Compound; Symmetry; System; Functional; Remark; Result; experimental value
Sn3Cd3Ba2Li2; Cm; -; GGA-PBE; -; density of states within about 0.2 eV of the Fermi energy 0.459 states/eV per atom; -
TaSe2; -; sheet, -1% uniaxial strain in its plane, at right angles to a shortest lattice vector; GGA-PBE; -; "density of states within about 0.2 eV of the Fermi energy 0.798 states/eV per atom; strain energy E_s 0.889 meV/atom; σ_2D (uniaxial, tensile positive) -0.875 N/m"; -
WZrS2; Pmm2; -3% uniaxial deformation along [010], cell otherwise fixed; rev-vdW-DF2; -; "density of states within about 0.2 eV of the Fermi energy 0.486 states/eV per atom; avg. Fermi velocity v_F 5.011 10⁵ m/s; uniaxial normal stress (compression negative) -10.93 GPa"; -
B2 TiCo; Pm-3m; -; LDA; -; "density of states within about 0.2 eV of the Fermi energy 1.300 states/eV per atom; avg. Fermi velocity v_F 3.388 10⁵ m/s; maximum local spin moment 0.001 μ_B"; -
NbLuSe6; Pm; -; LDA; -; density of states within about 0.2 eV of the Fermi energy 0.250 states/eV per atom; -
ThCr2Si2-type Co2LaP2; -; in the unit cell of SrCo2P2; GGA-PBEsol; -; "density of states within about 0.2 eV of the Fermi energy 0.758 states/eV per atom; spin polarization near E_F 30.99 %; maximum local spin moment 0.313 μ_B"; unstrained Co2LaP2 (tetragonal, I4/mmm): ordered moment 0.4 μB (for Co)
AlTi2N3; P-3m1; pressure: 8 GPa; PW91; -; density of states within about 0.2 eV of the Fermi energy 0.254 states/eV per atom; -
GaAgCoSb; Pmn2_1; -; GGA-PBEsol; -; density of states within about 0.2 eV of the Fermi energy 0.613 states/eV per atom; -
HgSnSeTe; R3m; -; rev-vdW-DF2; -; "density of states within about 0.2 eV of the Fermi energy 0.416 states/eV per atom; avg. Fermi velocity v_F 7.455 10⁵ m/s"; -
Ru6NbTa; P4/mmm; biaxial ε_∥ = +1.6%, (001) plane; LDA; -; "density of states within about 0.2 eV of the Fermi energy 1.143 states/eV per atom; mean in-plane stress (negative in compression) 6.088 GPa"; -
WMoP2Cl2; P-6m2; -; LDA; -; density of states within about 0.2 eV of the Fermi energy 0.712 states/eV per atom; -
Nb; Im-3m; at 6 GPa; WC; -; "density of states within about 0.2 eV of the Fermi energy 1.432 states/eV per atom; avg. Fermi velocity v_F 5.920 10⁵ m/s"; -
GaCuO2; P3m1; in the unit cell of CuAlO2; LDA+U; doubtful; density of states within about 0.2 eV of the Fermi energy 0.220 states/eV per atom; -
SnGe9; Imm2; pressure: 2 GPa; GGA-PBE; doubtful; density of states within about 0.2 eV of the Fermi energy 0.019 states/eV per atom; -
NbTaCN; Cm; pressure: 1.5 GPa; GGA-PBE; -; "density of states within about 0.2 eV of the Fermi energy 0.522 states/eV per atom; avg. Fermi velocity v_F 3.363 10⁵ m/s"; -
Ti3CoPd2Ge3; Amm2; -; GGA-PBEsol; -; density of states within about 0.2 eV of the Fermi energy 0.772 states/eV per atom; -